Calculated properties

PBEsol gives FeCo2Pt (Pmm2, #25) (ε_[010] = +1.6%, uniaxial) a net spin moment of 1.56 μB/atom. EAM (force field) predicts that CoTi (Pm-3m, #221) (under 6 GPa) (remark: without LO-TO splitting) has an ω_max(Γ) of 291 cm-1. PET-OMAD-S (machine-learned potential) gives ordered InSb0.25P0.75 (P-43m, #215) an enthalpy of formation of -0.13 eV atom⁻¹. MACE-MPA-0 (machine-learned potential) gives NiO (Fm-3m) (-3% biaxial strain in the (110) plane, other dimensions held) an energy relative to the unstrained structure of 25.51 meV/atom and a direction-averaged in-plane stress σ_ip (positive for tension) of -14.90 GPa. PBE gives Cu2InAlO4 (C2/m, #12) (ε_[100] = +0.5%, uniaxial) a cell volume per atom of 12.4 Å^3/atom. PBE gives YNiBi (F-43m, #216) (fixed YPtBi cell) a K_0 of 46 GPa. PBEsol predicts that Y2Ga3Al2N7 (R3m, #160) (fixed Y2Sc3Al2N7 cell) has a calculated lowest direct bandgap of 1.281 eV. PBEsol gives Ga4PAs2Sb (R3m, #160) (fixed Al4PAs2Sb cell) an avg. NN distance r_NN of 2.451 angstrom and an average of the 4 shortest interatomic distances from the Ga site of 2.492 angstrom. PBEsol predicts that Fe2Pt3Ni3 (P4mm, #99) (-1% equibiaxial strain in (001)) has a cell volume per atom of 12.5 Å^3/atom. SevenNet-0+D3(BJ) (machine-learned potential) predicts that In2Ga3N5 (R3m) (-2.4% biaxial strain in the (0001) plane) has a cell volume per atom of 12.7 Å^3/atom. HSE06@PBE predicts that H2TaNbO6 (R3) has a calculated VBM–CBM gap of 4.26 eV. rev-vdW-DF2 predicts that ordered SnS0.5Se0.5 (Cm, #8) has an energy per atom referenced to the Pmn21 atomic arrangement of 0.742 meV/atom. HSE06@PBE predicts that Ge4S2SeTe (Pm, #6) (-1% equibiaxial strain in (001)) has a calculated lowest direct bandgap of 1.157 eV. PBEsol gives rock-salt HfN (Fm-3m) an elastic stiffness c44 of 122.4 GPa, an isotropic Poisson ratio (VRH) of 0.259, a polycrystalline longitudinal sound velocity of 6.058 km s⁻¹, a transverse elastic wave velocity in the polycrystal of 3.456 km s⁻¹ and a Debye characteristic temperature from elastic data of 508.6 K. As measured, it has a C44 of 150 GPa (rock salt), a Poisson's ratio of 0.25 (cubic) and a Debye temperature of 291 K (NaCl type, 298 K, diffraction, X-ray Debye-Waller factors). PBEsol gives Ag2GaAlO4 (Pc, #7) a ρ_calc of 6.022 g/cm3, an avg. NN distance r_NN of 1.917 angstrom, a cell length a of 5.501 angstrom, a lattice constant b of 6.982 angstrom, a c-axis length of 5.405 angstrom and a conventional unit-cell parameter β of 90.31 degrees. PBEsol gives MnFePtNi5 (P4/mmm, #123) (-1.5% equibiaxial strain in (100)) a c-axis length of 7.006 angstrom, a ρ_calc of 10.99 g/cm3, an avg. NN distance r_NN of 2.472 angstrom, a minimum first-shell distance around Ni of 2.449 angstrom, a maximum first-shell bond length around nickel of 2.572 angstrom and an out-of-plane strain normal to (100) of 1.700 %. r2SCAN predicts that Zr10AlPb6Sn (P-31m, #162) has a cell length a of 8.879 angstrom, a c-axis length of 5.978 angstrom, a ρ_calc of 9.363 g/cm3 and an avg. NN distance r_NN of 2.926 angstrom. PBEsol gives ordered In0.75Ga0.25P (Amm2, #38) (under +3.38% shear between [100] and [010]) a lowest optical phonon frequency at Γ (imaginary shown as negative) of 50.87 cm-1. PBEsol gives Hf5Zr2C7 (C2/m, #12) (-2% equibiaxial strain in (100)) a maximum first-shell bond length around zirconium of 2.312 angstrom and an out-of-plane strain normal to (100) of 1.133 %. PET-OMat-S (machine-learned potential) predicts that In4NP2Sb (P-4m2) has an isotropic shear modulus μ (Hill approximation) of 24.45 GPa, a modulus of elasticity (Hill average) of 64.48 GPa, an elastic stiffness c11 of 93.27 GPa, an elastic stiffness c12 of 38.74 GPa, an elastic stiffness c13 of 48.25 GPa and an elastic stiffness c33 of 77.57 GPa. PET-OMAD-S (machine-learned potential) gives TaWN2 (P-6m2, #187) a cell volume per atom of 10.4 Å^3/atom. PBEsol gives SmLaRh2Ni2 (Imm2, #44) (fixed SmLaRh2Pt2 cell) a net spin moment of 0.91 μB/atom. r2SCAN gives body-centered tetragonal Sn (I4/mmm, #139) (ε_[100] = -3.6%, uniaxial) a cell volume per atom of 26.9 Å^3/atom. In the lab, unstrained Sn (I4/mmm) shows a volume of 29.51 Å³/atom (diffraction). LDA gives MgZn5O6 (P31m, #157) (+1% equibiaxial strain in (10-10)) an energy relative to the unstrained structure of 1.299 meV/atom and a direction-averaged in-plane stress σ_ip (positive for tension) of 1.887 GPa. PBE gives WCoSi (Amm2) (-0.8% uniaxial strain along [010]) a cell volume per atom of 12.3 Å^3/atom. r2SCAN predicts that CuO (P42/mmc, #131) has an elastic stiffness c13 of 139.4 GPa, an elastic stiffness c33 of 383.9 GPa, an elastic stiffness c44 of 8.23 GPa, an isotropic Poisson ratio (VRH) of 0.435, a polycrystalline longitudinal sound velocity of 5.649 km s⁻¹ and a transverse elastic wave velocity in the polycrystal of 1.918 km s⁻¹. Experiment gives CuO (C2/c) a Poisson's ratio of 0.31 (polycrystal, measured elastic data extrapolated to full density). PBE+U gives LiCr3Fe2O8 (R3m) a largest local spin magnetic moment μ_spin of 4.280 Bohr magnetons. PBE predicts that TiVO4 (I41md, #109) has a calculated VBM–CBM gap of 0.00 eV. PBEsol predicts that L12 NbCo3 has a cell volume per atom of 11.5 Å^3/atom. PET-OMat-S (machine-learned potential) predicts that Al4SbAs3 (Pmm2) has a cell volume per atom of 25.1 Å^3/atom. r2SCAN predicts that HfGeSi2O8 (P3m1, #156) has an average electron effective mass of 0.62 m_0. PET-OMat-S (machine-learned potential) gives TiW4 (Fmmm, #69) (-1.6% equibiaxial strain in (001)) a cell volume per atom of 15.9 Å^3/atom.